{"compound": "orthorhombic calcium hafnate", "space_group": "Pnma", "method": "DFT (r2SCAN)", "cell volume per atom [Å^3/atom]": 12.7}
{"compound": "Nb2GaN", "space_group": "P63/mmc", "method": "DFT (r2SCAN)", "cell volume per atom [Å^3/atom]": 13.8}
{"compound": "InLu3O", "space_group": "Pm-3m", "method": "DFT (r2SCAN)", "cell volume per atom [Å^3/atom]": 19.9}
{"compound": "W4K3O12", "space_group": "Im-3m", "method": "DFT (r2SCAN)", "cell volume per atom [Å^3/atom]": 12.4}
{"compound": "Zr8Hf3ScCsN16", "space_group": "R-3m", "method": "DFT (r2SCAN)", "cell volume per atom [Å^3/atom]": 16.6}
{"compound": "GaCo3C", "space_group": "Pm-3m", "method": "DFT-PBEsol", "cell volume per atom [Å^3/atom]": 10.0}
{"compound": "Sr2SiB2O7", "space_group": "P-421m", "method": "DFT (r2SCAN)", "cell volume per atom [Å^3/atom]": 11.1}
{"compound": "MoAl5La5SrO18", "space_group": "P4mm", "method": "DFT (r2SCAN)", "cell volume per atom [Å^3/atom]": 11.2}
{"compound": "Pt4InSn", "space_group": "Amm2", "method": "DFT (r2SCAN)", "cell volume per atom [Å^3/atom]": 16.9}
{"compound": "B2 AlY", "method": "DFT (r2SCAN)", "cell volume per atom [Å^3/atom]": 23.4}
{"compound": "PdO2 (palladium dioxide)", "space_group": "Pnnm", "method": "DFT (r2SCAN)", "cell volume per atom [Å^3/atom]": 10.4}
{"compound": "GaIrTi6", "space_group": "Pm-3", "method": "DFT-PBEsol", "cell volume per atom [Å^3/atom]": 15.4}
{"compound": "In2Sc6B", "space_group": "Fm-3m", "method": "DFT (r2SCAN)", "cell volume per atom [Å^3/atom]": 21.7}
{"compound": "Ir5Zn2GaAl2", "space_group": "P4/mmm", "method": "DFT-PBEsol", "cell volume per atom [Å^3/atom]": 13.4}
{"compound": "Y2B2O", "space_group": "R-3m", "method": "DFT (r2SCAN)", "cell volume per atom [Å^3/atom]": 12.8}
{"compound": "Cd2In3Sn3O12", "space_group": "I212121", "method": "DFT (r2SCAN)", "cell volume per atom [Å^3/atom]": 13.3}
{"compound": "Pa2HfSiN2", "space_group": "I-4m2", "method": "DFT (r2SCAN)", "cell volume per atom [Å^3/atom]": 15.7}
{"compound": "AlCuTi2Hf5", "space_group": "Cmmm", "method": "DFT (r2SCAN)", "cell volume per atom [Å^3/atom]": 19.2}
{"compound": "rock-salt cadmium oxide", "method": "r²SCAN+rVV10", "cell volume per atom [Å^3/atom]": 12.9, "experiment": "volume 12.95 Å³/atom (diffraction)"}
{"compound": "Sn2CuZr6", "space_group": "I4/mcm", "method": "r²SCAN+rVV10", "cell volume per atom [Å^3/atom]": 21.6}
{"compound": "CoReV2", "space_group": "P4_2/mmc", "method": "DFT (r2SCAN)", "cell volume per atom [Å^3/atom]": 12.9}
{"compound": "HfTaC2", "space_group": "R-3m", "method": "DFT (r2SCAN)", "cell volume per atom [Å^3/atom]": 11.7}
{"compound": "Al2CuSiBS7", "space_group": "P3_1", "method": "DFT (r2SCAN)", "cell volume per atom [Å^3/atom]": 21.3}
{"compound": "Rh2CoFe4Mn", "space_group": "P4mm", "method": "DFT (r2SCAN)", "cell volume per atom [Å^3/atom]": 12.7}
{"compound": "Hf4CdCa3O12", "space_group": "R3", "method": "DFT (r2SCAN)", "cell volume per atom [Å^3/atom]": 13.4}
{"compound": "InHfMg2B4", "space_group": "P-6m2", "method": "DFT (r2SCAN)", "cell volume per atom [Å^3/atom]": 12.8}
{"compound": "Zn5Si2O8(O2)", "space_group": "P42/ncm", "method": "DFT (r2SCAN)", "cell volume per atom [Å^3/atom]": 12.2}
{"compound": "Ta2N3Cl", "space_group": "Fmmm", "method": "DFT (r2SCAN)", "cell volume per atom [Å^3/atom]": 16.0}
{"compound": "Ti2WB2", "space_group": "Cmmm", "method": "DFT (r2SCAN)", "cell volume per atom [Å^3/atom]": 11.5}
{"compound": "Be4Zr13B22", "space_group": "P-6", "method": "DFT (r2SCAN)", "cell volume per atom [Å^3/atom]": 10.7}
{"compound": "Ba4As2Br", "space_group": "I-42d", "method": "r²SCAN+rVV10", "cell volume per atom [Å^3/atom]": 35.0}
{"compound": "Be2Ni3Zr", "space_group": "Cmmm", "method": "DFT (LDA)", "cell volume per atom [Å^3/atom]": 11.1}